Within HSE06 hybrid DFT, Bi1 Lu1 O1 V1 in Pmma is found to have a magnetic moment of 0.00 μB per atom. Co1 Pt9 W2 in P4/mmm was studied in r2SCAN meta-GGA, where its magnetic moment equals 0.08 μB per atom. Cu9 Ir2 Ni3 Pt1 in Cm was studied in r2SCAN meta-GGA, where its magnetic moment equals 0.21 μB per atom. Pb4MnSe2Te3 in I4mm was studied in HISS (remark: not the ground state), where its magnetic moment equals 0.50 μB per atom. L21 TaCo2Al (-1% biaxial strain parallel to (001)) was studied in r2SCAN meta-GGA, where its magnetic moment equals 0.50 μB per atom. Experiment gives unstrained TaCo2Al (Fm-3m) a saturation moment per atom of 0.375 μB. high-temperature tetragonal La2NiO4 (uniaxially strained by +4.5% along [001], zero transverse strain) was studied in GGA-PBEsol (remark: not the ground state), where its magnetic moment equals 0.05 μB per atom. Within GGA-PBEsol, B20 manganese monogermanide is found to have a magnetic moment of 0.93 μB per atom. When it is measured, the saturation moment per atom is 0.95 μB (B20, in a saturating field, 5 K, approximate; field-induced technical saturation above about 13 T, helimagnet, magnetization curves). Ir5Co in Amm2 (spins parallel) was studied in OFR2, where its magnetic moment equals 0.31 μB per atom.